Simulation summary

hexagonal C2 Se1 Te1 Zr4 (P-6m2) | SevenNet-l3i5 (machine-learned potential) | formation energy -1.05 eV/atom
La4Y3AlO12 (P-1), -2.4% biaxial strain in the (100) plane | PBEsol | energy relative to the unstrained cell 11.80 meV/atom | mean in-plane stress, positive in tension -5.667 GPa
tetragonal intermetallic CrPd2Ag (P4/mmm) | r2SCAN | magnetic moment 0.95 μB/atom
monoclinic gold chloride AuCl3 (P2_1/c), biaxially strained by +2.25% in the (001) plane | r²SCAN+rVV10 | median energy of the optical transitions 4.544 eV | energy relative to the unstrained cell 0.958 meV/atom | mean in-plane stress, positive in tension 0.297 GPa
Ag2HgSnTe4 (Amm2) | PBEsol+D3(BJ) | computed band gap 0.00 eV
monoclinic Cu4 Ge1 S8 Si1 Zn2 (C2) | BEEF-vdW | electron effective mass 0.22 m_e
monoclinic C12H12S4 (P2_1/c) | r²SCAN+D3(BJ) | lattice constant a 6.279 Å | lattice constant b 14.01 Å | lattice constant c 12.79 Å | density 1.684 g/cm³ | mean distance to the nearest neighbour 1.238 Å | β of the conventional cell 94.30 °
cubic intermetallic Nb2AlMo (Fm-3m) | MS1 | density of states within about 0.2 eV of the Fermi level 1.035 states/eV per atom | mean Fermi velocity 3.075 10⁵ m/s
Kr (P63/mmc), +2% uniaxial strain along [1-100] | ωB97X | computed band gap 12.91 eV [experiment: unstrained Kr (solid): band gap = 11.6 eV (ionization to conduction band bottom)]
rhombohedral Bi1 F1 O1 (R-3m) | r²SCAN+D3(BJ) | volume 15.3 Å³/atom [experiment: Bi1 F1 O1 (P4/nmm): volume = 14.66 Å³/atom (diffraction)]
Mg2SbAs3 (Cmc21), at 0.5 GPa | PBEsol | volume 27.2 Å³/atom
orthorhombic lanthanum gallium oxide LaGaO3 (Imma) | WC | computed smallest direct gap 3.633 eV [experiment: LaGaO3 (Pnma): band gap = 4.4 eV]